Calculated properties

Compound; Space group; System; Theory; Remark; Result; experiment
B3 aluminium arsenide; -; neutral Va(Al) center, cell size N_atoms = 32; LAK; -; "calculated largest energy gap near the Fermi level 1.325 eV; calculated E_gap (HOMO-LUMO) 0.295 eV"; undoped AlAs (F-43m): band gap = 2.17 eV (300 K)
In3AlO6; R3; neutral Al-on-In antisite (site 1 of 3), 40-atom cell; PBE0@PBE; -; "calculated largest energy gap near the Fermi level 3.759 eV; calculated E_gap (HOMO-LUMO) 3.759 eV"; -
KNbO3 (potassium niobium oxide); Pm; -; MS2; -; "calculated largest energy gap near the Fermi level 1.741 eV; calculated E_gap (HOMO-LUMO) 1.741 eV"; -
Ga7As3Sb4; P1; -; DFT-r2SCAN; -; "calculated largest energy gap near the Fermi level 0.246 eV; calculated E_gap (HOMO-LUMO) 0.246 eV"; -
Mg2TiSiO6; R3; Bi substituting for Si, 1 in 4; DFT-PBEsol; -; "calculated largest energy gap near the Fermi level 1.462 eV; calculated E_gap (HOMO-LUMO) 0.126 eV"; -
RbCOF₃; P2₁/c; Rb-site K, on 1 of 8 sublattice sites; B3LYP+D4; -; "calculated largest energy gap near the Fermi level 8.528 eV; calculated E_gap (HOMO-LUMO) 8.528 eV"; -
InGaO3; P6_3/mmc; N(O) center (3-fold site), 1 out of 18; DFT-PBE; -; "calculated largest energy gap near the Fermi level 1.149 eV; calculated E_gap (HOMO-LUMO) 1.149 eV"; undoped InGaO3 (β-Ga2O3 type, C2/m): band gap = 3.3 eV (approximate)
Ca2Ge; Fm-3m; -; DFT-r2SCAN; -; "calculated largest energy gap near the Fermi level 0.821 eV; calculated E_gap (HOMO-LUMO) 0.821 eV"; -
Ga4PAs3; Pmm2; -; PBE0@PBE; -; "calculated largest energy gap near the Fermi level 2.239 eV; calculated E_gap (HOMO-LUMO) 2.239 eV"; Ga4PAs3 (alloy, F-43m): band gap = 1.72 eV (film, photoluminescence)
Al5GaN6; P31m; Zn(Al) center (site 2 of 2), 20% Zn-doped; LAK; -; "calculated largest energy gap near the Fermi level 3.781 eV; calculated E_gap (HOMO-LUMO) 0.000 eV"; -
Tl2O; -; N substituting for O in a sheet, 11.1% N; DFT-PBEsol; doubtful; calculated largest energy gap near the Fermi level 0.364 eV; -
TiSi4C5; R3m; P(Si) center (site 2 of 4), 1 out of 16; DFT-PBEsol; -; "calculated largest energy gap near the Fermi level 1.418 eV; calculated E_gap (HOMO-LUMO) 0.000 eV"; -